* orthorhombic Ge2 Nb1 O6 Sc1 (Amm2, No. 38): PET-OMAD-S (machine-learned potential) cell volume per atom 13 A^3/atom
* monoclinic Hg1 Pb1 Sn2 Te4 (P2/m, No. 10): r2SCAN cell volume per atom 32 A^3/atom
* hexagonal As1 Cu1 Zn1 (P6₃mc, No. 186): HSE12s cell volume per atom 18 A^3/atom
* tetragonal Mg1 Zr2 (I4/mmm, No. 139): PBEsol cell volume per atom 22 A^3/atom
* tetragonal ordered GaP₀.₂Sb₀.₈ (I-4, No. 82): LDA cell volume per atom 26 A^3/atom
* monoclinic Al2 B2 Ga1 P5 (Cm, No. 8): PBEsol cell volume per atom 16 A^3/atom
* In2SiS (R-3m): r²SCAN+SOC cell volume per atom 22 A^3/atom
* La4O (Pm-3m): r2SCAN cell volume per atom 28 A^3/atom
* stannite Ag₂CdSnS₄: PET-MAD-S 1.6 (machine-learned potential) cell volume per atom 25 A^3/atom
* Ag2SnSb (Fm-3m): HSE06 cell volume per atom 23 A^3/atom
* PdAuCoSn2 (P3m1): r²SCAN+rVV10 cell volume per atom 18 A^3/atom
* tetragonal ordered Ta₀.₅Nb₁.₅Se (P4mm, No. 99), +3% isotropic strain within the (001) plane: LDA cell volume per atom 19 A^3/atom
* monoclinic B1 Ga3 Lu1 Y3 (Cm, No. 8): MACE-MPA-0 (machine-learned potential) cell volume per atom 22 A^3/atom
* hexagonal Hf1 Mo1 N3 Zr1 (P-6m2, No. 187): r2SCAN cell volume per atom 11 A^3/atom
* pseudocubic Si₃P₄ (P-43m, No. 215): PET-OMAD-S (machine-learned potential) cell volume per atom 18 A^3/atom
* trigonal Al1 Sb1 Se1 Si1 (P3m1, No. 156): PBEsol+D3(BJ) cell volume per atom 25 A^3/atom
* orthorhombic Mo2 N1 (Pnnm, No. 58): r2SCAN cell volume per atom 12 A^3/atom [expt.: Mo2 N1 (I41/amd): volume 11.76 Å³/atom (diffraction)]
* orthorhombic Mo1 N1 (Pnma, No. 62): PBEsol cell volume per atom 10 A^3/atom [expt.: Mo1 N1 (P63mc): volume 10.01 Å³/atom (diffraction)]
* cubic Ir1 Mg1 Sc1 Si1 (F-43m, No. 216): r2SCAN cell volume per atom 15 A^3/atom
* monoclinic As1 Ca1 N1 (P2₁/m, No. 11): PBE0 cell volume per atom 18 A^3/atom
* orthorhombic Al6 Co1 Ir2 Ti3 (Cmmm, No. 65), at a pressure of 15 GPa: PBEsol cell volume per atom 13 A^3/atom
* Fe2Sn3Si (I4mm): PET-OMat-S (machine-learned potential) cell volume per atom 18 A^3/atom
* orthorhombic C1 Mo2 N1 Ru2 (Imm2, No. 44): r2SCAN cell volume per atom 12 A^3/atom
* CdSiP₂ chalcopyrite, +2% isotropic strain within the (100) plane: SevenNet-l3i5 (machine-learned potential) cell volume per atom 22 A^3/atom
* Zr3Ir2PdAl3 (P-62m): OFR2 cell volume per atom 17 A^3/atom
* wurtzite ZnS (P6₃mc, No. 186), +1% isotropic strain within the (10-10) plane: Stillinger-Weber (force field) cell volume per atom 20 A^3/atom [expt.: unstrained ZnS (P63mc): volume 19.81 Å³/atom (diffraction)]
* hexagonal Ag2 Ba1 Ni3 (P6/mmm, No. 191): HSE06 (remark: doubtful: a missing or small moment may come from starting with too little spin, or none) cell volume per atom 18 A^3/atom
* orthorhombic Ag1 Cl3 Na2 (Immm, No. 71), -1% isotropic strain within the (001) plane: PBE0 cell volume per atom 22 A^3/atom
* cubic As1 C1 La3 (Pm-3m, No. 221): PET-MAD-S 1.6 (machine-learned potential) cell volume per atom 26 A^3/atom
* orthorhombic Co2 Mg6 Ni3 Rh1 (Immm, No. 71): r²SCAN+SOC cell volume per atom 14 A^3/atom
* tetragonal Au1 F1 O1 Ra1 (P4/nmm, No. 129): r2SCAN cell volume per atom 18 A^3/atom
* rhombohedral Al3 Mo2 Ni1 (R-3m, No. 166): r2SCAN cell volume per atom 14 A^3/atom